crystal  space group  system  theory  volume [Å^3/atom]  experiment
CoNi3Ge2Si2  Pm  -  SevenNet-l3i5 (machine-learned potential)  12.8  -
WC-type vanadium carbide  -  +1% biaxial strain in the (0001) plane  r2SCAN  9.4  unstrained VC (Fm-3m): volume 9.14 Å³/atom (diffraction)